Calculated properties

[GGA-PBEsol] α-GeTe in R3m, (11-20) surface, 10.4 Å film: ionization energy = 4.71 eV
[SCAN] InGa2Al2P5 in Imm2, (100) surface, 7.8 Å film: ionization energy = 5.57 eV
[PBE0@PBE] α-gallium sesquioxide(0001), t_film = 4.5 Å: ionization energy = 7.89 eV
[HSE06@PBE] MoSTe in No. 164, atomically thin sheet, 2-layer-thick film: ionization energy = 6.04 eV
[GGA-PBE] h-magnesium monoxide(10-10), t_film = 9.1 Å: ionization energy = 5.27 eV; vs observed: MgO (Fm-3m): ionisation energy 9.1 eV (UPS)
[PBE+D3] SnSSe in Cm, sheet, 1 layer (remark: doubtful): ionization energy = 6.14 eV
[HSE06@PBE] Al2AsP(11-20) in No. 156, t_film = 9.8 Å: ionization energy = 5.95 eV
[vdW-DF-C09] CaLaAlO4 in I4mm, (100) surface, 7.4 Å film: ionization energy = 4.81 eV
[GGA-PBEsol] indium mononitride (InN), (11-20) surface plane, t_film = 3.6 Å: ionization energy = 5.52 eV
[GGA-PBE] Ga2NP(11-20) in No. 156, t_film = 5.3 Å: ionization energy = 5.40 eV
[GGA-PBEsol] chalcopyrite copper indium selenide(110) in No. 122, t_film = 4.1 Å: ionization energy = 5.32 eV; vs observed: CuInSe2 (I-42d): ionisation energy 5.65 eV (single crystal, (011) face, photoelectron spectroscopy)
[GGA-PBEsol] SrCd2PSb(11-20) in No. 156, t_film = 6.8 Å: ionization energy = 4.10 eV